DFT results

r2SCAN+rVV10 run on Hf3S2SeTe3 [P31m, No. 157], 2D sheet, 3 layers thick finished: ionization potential = 4.87 eV
WC run on Zn5S2Se3 [Cm, No. 8] finished: calculated widest gap near the Fermi level = 1.608 eV, calculated gap between filled and empty levels = 1.608 eV [expt.: ZnS0.4Se0.6 (alloy, F-43m): band gap 2.83 eV (film, optical transmittance)]
HLE17 run on Sr3Cr2O8 [R-3m], neutral Sr vacancy (10-fold site), 26-atom cell finished: density of states within about 0.4 eV of the Fermi level = 0.391 states/eV per atom, spin polarisation near the Fermi level = 63.17 %, net spin moment of the cell = 2 μB, largest spin moment on one atom = 1.275 μB
hybrid DFT (HSE06) run on MgLa2Zn3Al4 [P-4m2, No. 115], neutral magnesium antisite on the lanthanum site (Mg_La), 30-atom supercell finished: density of states within about 0.4 eV of the Fermi level = 0.295 states/eV per atom